Calculated properties

O$_5$SnTi$_2$ (space group Pnma, orthorhombic)
functional: r2SCAN+rVV10
cell volume per atom: 11.6 Å3/atom

CuGaO$_3$ (space group R-3m, rhombohedral)
functional: r2SCAN
cell volume per atom: 10.1 Å3/atom

C$_2$Cr$_3$Ta$_2$ (space group I4/mmm, tetragonal)
functional: r2SCAN
cell volume per atom: 12.4 Å3/atom

Al3Si (space group P21/m)
functional: r2SCAN
cell volume per atom: 17.9 Å3/atom

FeZnZr$_2$ (space group Fm-3m, cubic)
functional: PBEsol
cell volume per atom: 16.7 Å3/atom

NiCr2ZrO6 (space group Ibca)
functional: r2SCAN+U
cell volume per atom: 10.8 Å3/atom

Co$_2$In$_2$Si$_3$ (space group R-3m, rhombohedral)
functional: r2SCAN
cell volume per atom: 16.0 Å3/atom

Cs8TeS (space group Fm-3m)
functional: r2SCAN+rVV10
cell volume per atom: 77.0 Å3/atom

Tl2Cd3Te4 (space group C2/c)
functional: r2SCAN+rVV10
cell volume per atom: 33.9 Å3/atom

WMo2B2 (space group Cmmm)
functional: r2SCAN
cell volume per atom: 11.4 Å3/atom

Cl$_3$CuK (space group Cmcm, orthorhombic)
functional: r2SCAN+U
cell volume per atom: 23.6 Å3/atom
measured: Cl3CuK (P21/c): volume 24.06 Å³/atom (diffraction)

YAgTa2Te6 (space group P-1)
functional: r2SCAN+rVV10
cell volume per atom: 28.8 Å3/atom

LaAuSe (space group P63/mmc)
functional: r2SCAN+rVV10
cell volume per atom: 24.5 Å3/atom

C$_2$MnSc (space group Amm2, orthorhombic)
functional: r2SCAN
cell volume per atom: 11.1 Å3/atom

F$_7$LaNb (space group P2$_1$/c, monoclinic)
functional: r2SCAN+rVV10
cell volume per atom: 13.2 Å3/atom

β-LiPb (space group Pm-3m, cubic)
functional: r2SCAN
cell volume per atom: 22.2 Å3/atom
measured: volume 21.84 Å³/atom (diffraction)